Simulation summary

MACE-MPA-0 (a learned potential that was trained on PBE), at its own relaxed structure and not DFT's gives tetragonal pentamolybdenum trisilicide [I4/mcm] a V/N of 14.3 A^3/atom. As measured, it has a volume of 14.17 Å³/atom (diffraction).
r²SCAN+D3 predicts that Li2ZnSnSe4 [Pc] has a V/N of 24.3 A^3/atom. When Li2ZnSnSe4 (Pc) is measured, the volume is 24.45 Å³/atom (296 K, diffraction).